Q: What does HSE give for CrB-type YSi (space group Cmcm) (+3% isotropic strain within the (100) plane)?
A: The calculated Eg is 0.00 eV.
Experimentally, unstrained YSi (Cmcm) has a band gap of 0 eV (metallic, no gap).

Q: What does HISS+SOC give for AcLaLi4K2As4 (space group C2/m)?
A: The calculated Eg is 1.60 eV.

Q: What does GGA-PBEsol give for GaSb (space group R-3m)?
A: The calculated Eg is 0.00 eV.
In the lab, GaSb (zincblende, F-43m) shows a band gap of 0.67 eV (300 K).

Q: What does HSE give for B3P2Sb (space group Imm2) (+3.6% [100] uniaxial strain)?
A: The calculated Eg is 1.17 eV.

Q: What does TM give for TiNbMoCu intermetallic (space group F-43m)?
A: The calculated Eg is 0.00 eV.

Q: What does HSE give for Sr3PBr3 (space group Pm-3m)?
A: The calculated Eg is 2.32 eV.

Q: What does HSE give for orthorhombic V2O5 (space group Pmmn) (+3% [010] uniaxial strain) (remark: doubtful: it relaxed to a cell whose proportions differ from the given one's by over 8%)?
A: The calculated Eg is 3.76 eV.
As measured, unstrained V2O5 (Pmmn) has an optical gap of 2.31 eV (powder, diffuse reflectance).

Q: What does GGA-PBEsol give for RbRaF6 (rubidium radium fluoride) (space group Pm-3) (+1% [001] uniaxial strain)?
A: The calculated Eg is 0.00 eV.